DFT results

## BaTiS3 in P6_3/mmc
LDA results
volume: 21.1 Å^3/atom
observed: volume 22.92 Å³/atom (diffraction)

## ZrCl4 in P2/c, at 6 GPa
r2SCAN+D3(BJ) results
volume: 22.2 Å^3/atom
observed: ZrCl4 (Pa-3) at ambient pressure: volume 27.48 Å³/atom (diffraction)

## VWGe2Si2 in P4/mmm, under biaxial strain of +1% in the (001) plane
optB86b-vdW results
volume: 14.4 Å^3/atom

## WMoN2 in P-3m1
PBE results
volume: 10.1 Å^3/atom

## HfNbCN in R3m, at 5 GPa
PBE results
volume: 11.4 Å^3/atom

## TiSe2O6 in P21/c
MACE-MPA-0 (machine-learned potential) results
volume: 15.2 Å^3/atom
observed: volume 13.75 Å³/atom (diffraction)

## CdHg5Te6 in C2
MACE-MPA-0 (machine-learned potential) results
volume: 33.5 Å^3/atom

## L10 PdPt in P4/mmm
LDA results
volume: 14.5 Å^3/atom

## CdZnO2 in P3m1, -2.4% biaxial strain in the (0001) plane
PET-OMAD-S (machine-learned potential) results
volume: 13.5 Å^3/atom

## La2O2Se in P-3m1, -3% biaxial strain in the (0001) plane
PBE results
volume: 20.2 Å^3/atom
observed: unstrained La2O2Se (P-3m1): volume 20.44 Å³/atom (diffraction)

## HfTa2TiSi4 in Pmmm, external pressure of 10 GPa
PBEsol results
volume: 14.7 Å^3/atom

## Cr2SbP2 in P6_3/mmc
rev-vdW-DF2 results
volume: 14.8 Å^3/atom